Calculated properties

Experimentally, unstrained Cu2O (Pn-3m) has a volume of 12.96 Å³/atom (diffraction).
Task: estimate the PET-OMat-S (machine-learned potential) result for cuprite (Cu2O) (-1.5% biaxial strain in the (001) plane).
Answer: cell volume per atom 13.1 A^3/atom

Q: What does GGA-PBEsol give for Al4MoTi [No. 38] (-1% biaxial strain in the (010) plane)?
A: The cell volume per atom is 15.1 A^3/atom.

Task: estimate the GGA-PBE result for BiInAu4 [No. 187] (at 8 GPa).
Answer: length of lattice vector a 4.876 Å, unit-cell parameter c 5.775 Å, density 15.53 g/cm³, mean nearest-neighbour distance 2.816 Å and first-shell ⟨d⟩ at the Au site 3.002 Å

Q: What does GGA-PBE give for Nb3Mo3CoAg [R3] (+0.75% biaxial strain in the (0001) plane)?
A: The DOS near E_F (about ±0.2 eV) is 1.150 states/eV per atom, the spin polarisation of the electronic states near the Fermi level is 10.37 %, the largest on-site spin moment is 0.976 μB, the energy relative to the unstrained structure is 1.202 meV/atom and the direction-averaged in-plane stress σ_ip (positive for tension) is 1.730 GPa.

Task: estimate the PET-OMat-S (machine-learned potential) result for NiCo2Mn3 [No. 123] (+1.6% biaxial strain in the (001) plane, other dimensions held).
Answer: energy relative to the unstrained structure 6.992 meV/atom and direction-averaged in-plane stress σ_ip (positive for tension) 5.864 GPa

Q: What does GGA-PBEsol give for Ti2HfSr3O9 [No. 164] (+3% biaxial strain in the (0001) plane)?
A: The length of lattice vector a is 5.767 Å, the unit-cell parameter c is 6.733 Å, the density is 5.832 g/cm³, the mean nearest-neighbour distance is 2.140 Å, the shortest Ti–neighbor distance in the first coordination shell is 1.966 Å and the d_max from Ti to its first coordination shell is 1.992 Å.

Q: What does PBE+D3(BJ) give for NbTaS3Se [No. 156]?
A: The enthalpy of formation is -1.08 eV atom⁻¹.

Task: estimate the LAK result for Nb3W2Mo [P3m1].
Answer: DOS near E_F (about ±0.2 eV) 0.702 states/eV per atom

Q: What does PET-MAD-S 1.6 (machine-learned potential) give for Pb2SSe [P2/m] (+2% biaxial strain in the (010) plane)?
A: The lowest zone-center optical phonon frequency (negative if imaginary) is -47.63 cm⁻¹.

Task: estimate the GW (G₀W₀@PBEsol) result for TiSiO4 [Cmmm].
Answer: calculated energy band gap 2.94 eV

Q: What does r2SCAN+rVV10 give for BiSnSbS4 [No. 160] (on the lattice of SnBiSbSe4)?
A: The DOS near E_F (about ±0.2 eV) is 0.464 states/eV per atom.

Q: What does PBE+D3(BJ) give for CuSbPCl [No. 156]?
A: The hole effective mass m_h* harmonically averaged over directions is 0.651 m_e.

Task: estimate the PBE+U result for Cr2CaF10 [No. 5].
Answer: cell volume per atom 15.6 A^3/atom

Task: estimate the WC result for a nanosheet of FeCl2.
Answer: DOS near E_F (about ±0.2 eV) 0.739 states/eV per atom, spin polarisation of the electronic states near the Fermi level -100 %, mean 2D Young's modulus 42.19 N/m and largest on-site spin moment 3.569 μB

Task: estimate the GGA-PBE result for MoV2HfN4 [No. 10] (-0.8% biaxial strain in the (001) plane).
Answer: calculated energy band gap 0.00 eV

Q: What does GGA-PBEsol give for Ni3Co3Fe2 [No. 99]?
A: The DOS near E_F (about ±0.2 eV) is 0.765 states/eV per atom, the spin polarisation of the electronic states near the Fermi level is -59.24 % and the largest on-site spin moment is 2.700 μB.

Q: What does vdW-DF-cx give for GeBi2As2I2 [No. 166] (remark: doubtful: the gap is so narrow that the bands may be inverted)?
A: The hole effective mass m_h* harmonically averaged over directions is 0.042 m_e.

Task: estimate the GGA-PBE result for NbTaY2O8 [No. 5] (+2.4% biaxial strain in the (010) plane) (remark: doubtful).
Answer: hole effective mass m_h* harmonically averaged over directions 1.732 m_e

Task: estimate the TPSS result for Cd2SnPb2S5 [No. 160].
Answer: enthalpy of formation -0.53 eV atom⁻¹

Q: What does GGA-PBE give for LiIn2Ge [No. 216] (remark: doubtful)?
A: The DOS near E_F (about ±0.2 eV) is 0.533 states/eV per atom and the mean magnitude of the group velocity on the Fermi surface is 7.374 10⁵ m/s.

Task: estimate the GGA-PBE result for Si4C3Ge [No. 215].
Answer: cell volume per atom 12.9 A^3/atom

Q: What does GGA-PBEsol give for D023 MnPd3 [I4/mmm] (spins ferromagnetic) (remark: doubtful)?
A: The DOS near E_F (about ±0.4 eV) is 0.860 states/eV per atom and the spin polarisation of the electronic states near the Fermi level is 7.29 %.

Task: estimate the WC result for SrPbTi2O6 [P4/mmm] (-2% uniaxial strain along [001]) (remark: doubtful).
Answer: hole effective mass m_h* harmonically averaged over directions 1.619 m_e

Task: estimate the GGA-PBEsol result for WMoPb2O8 [No. 82] (-3% uniaxial strain along [110], other dimensions held).
Answer: mean nearest-neighbour distance 1.912 Å, shortest Pb–neighbor distance in the first coordination shell 2.531 Å and d_max from Pb to its first coordination shell 2.611 Å